DFT results

r2SCAN+D4 predicts that In₂SeS₄ [#12] has a calculated VBM–CBM gap of 1.18 eV.

HSE06 hybrid DFT gives a (100) film of Ba3Sr2Pt (about 9 Å thick (on the ordered crystal's own axes), with La for the outermost Ba) a calculated VBM–CBM gap of 0.00 eV.

DFT (PBEsol) gives Cu₈Ca₂Sb₃As [#38] a calculated VBM–CBM gap of 0.00 eV.

HSE06 hybrid DFT gives a (112̄0)-oriented OsCrKO₆ surface [#149] (10.2 Å slab) (remark: not the ground state) a calculated VBM–CBM gap of 0.53 eV.

HSE06 hybrid DFT gives the (001) surface of TaCuGe [Pnma] (3.7 Å film) a calculated VBM–CBM gap of 0.00 eV.

DFT (PBEsol) predicts that a (1 0 1)-oriented Zn₂GeTe₄ surface [#121] (10.6 Å slab) has a calculated VBM–CBM gap of 0.82 eV.

HSE06 hybrid DFT predicts that Au₃Nb₂ [#139] has a calculated VBM–CBM gap of 0.00 eV.

HSE06 hybrid DFT predicts that a (100)-oriented film of SnScSr (thickness: approx. 7 Å, indexing: ordered cell, substitution: Zr for outermost Sc) has a calculated VBM–CBM gap of 0.00 eV.

HSE06 hybrid DFT gives a (1 0 0)-oriented Co₅Fe₂Si surface [#55] (12.0 Å slab) a calculated VBM–CBM gap of 0.00 eV.

r2SCAN meta-GGA predicts that a (1 0 1)-oriented GaFe₅Ti₄ surface [#123] (5.7 Å slab) (remark: doubtful) has a calculated VBM–CBM gap of 0.00 eV.

HSEsol predicts that the (010) surface of MgIn2 [Cm] (8.4 Å film) has a calculated VBM–CBM gap of 0.00 eV.

HISS predicts that the (10-10) surface of Zr3PtNi2Zn3 [P-62m] (18.0 Å film) has a calculated VBM–CBM gap of 0.00 eV.

DFT (PBEsol) predicts that a (1 1 0)-oriented MgSr₂Sb₂ surface [#36] (9.2 Å slab) has a calculated VBM–CBM gap of 0.79 eV.

HSE06 hybrid DFT predicts that a (1 1 0)-oriented WSrO₄ surface [#36] (11.2 Å slab) (remark: doubtful: the cells may differ in a second way, such as a distortion that only some of them made, so their differences needn't come from the stated change) has a calculated VBM–CBM gap of 4.68 eV.

DFT (PBEsol) gives a (0 1 0)-oriented NiGeP₃ surface [#9] (10.6 Å slab) a calculated VBM–CBM gap of 0.00 eV.

r2SCAN meta-GGA gives the (110) surface of MnFe3Ni [I4mm] (7.9 Å film) a calculated VBM–CBM gap of 0.00 eV.

HSE06 hybrid DFT gives the (100) surface of Mo3CoNi2Si3 [Imm2] (5.5 Å film) a calculated VBM–CBM gap of 0.00 eV.

HSE06 hybrid DFT predicts that Nb₃TaSe₃S₃ [#6] has a calculated VBM–CBM gap of 0.00 eV.

HSE06 hybrid DFT gives HgCu₂SiS₄ [#121] a calculated VBM–CBM gap of 1.67 eV.

HSE06 hybrid DFT gives a (1 0 0)-oriented Sn₂InMg₇ surface [#139] (4.8 Å slab) a calculated VBM–CBM gap of 0.00 eV.

HSE12s gives Mo₂Hf₂C₃ [#12] a calculated VBM–CBM gap of 0.00 eV.

r2SCAN+D3(BJ) gives a (1 1 0)-oriented RhKRb₂F₆ surface [#225] (12.6 Å slab) a calculated VBM–CBM gap of 2.39 eV.

HSE06 hybrid DFT predicts that PbTi₂N [#166] has a calculated VBM–CBM gap of 0.00 eV.

HSE06 hybrid DFT predicts that a (100)-oriented film of Ni₃Rh (thickness ≈ 8 Å, indexed as {0001} in the underlying hexagonal cell) has a calculated VBM–CBM gap of 0.00 eV.

HSE06 hybrid DFT predicts that a (1 1 0)-oriented CuAu₂Pd₂ surface [#12] (7.1 Å slab) has a calculated VBM–CBM gap of 0.00 eV.

HSE06 hybrid DFT predicts that a (1 0 1)-oriented Ni₄LaSi₂ surface [#140] (12.8 Å slab) has a calculated VBM–CBM gap of 0.00 eV.

HSE06 hybrid DFT gives a (101̄1)-oriented WN₂ surface [#181] (7.9 Å slab) a calculated VBM–CBM gap of 1.26 eV.

vdW-DF3-opt2 gives a (1 1 0)-oriented PdMoV₂ surface [#123] (8.7 Å slab) a calculated VBM–CBM gap of 0.00 eV.

sX-LDA gives HfGe [Fm-3m] a calculated VBM–CBM gap of 0.00 eV. Experimentally, HfGe (Pnma) has a band gap of 0 eV (metallic, no gap).

HSE06 hybrid DFT gives a (0 1 0)-oriented GaNiY surface [#62] (4.2 Å slab) a calculated VBM–CBM gap of 0.00 eV.

r2SCAN meta-GGA gives Al₃Fe₄Ta [#123] a calculated VBM–CBM gap of 0.00 eV.

DFT-LDA gives a (0 0 1)-oriented monoclinic ScNa₃F₆ surface (4.1 Å slab) a calculated VBM–CBM gap of 6.06 eV.